Computed values

γ-WO3, (001) in-plane biaxial strain of -1.6% by DFT (PBE) -> volume 13.4 Å³/atom [lab value: unstrained WO3 (P21/c): volume 13.24 Å³/atom (diffraction)]
layered perovskite TiSr2O4 by DFT-LDA -> volume 12.9 Å³/atom [lab value: volume 13.58 Å³/atom (diffraction)]
Cd4PTe2Br in Pmm2, #25, ε_[100] = +0.8%, uniaxial by PW91 -> volume 33.8 Å³/atom
Sn2Ag3Ni3 in Pm, #6, ε_[100] = +1.6%, uniaxial by PET-OMat-S (machine-learned potential) -> volume 16.3 Å³/atom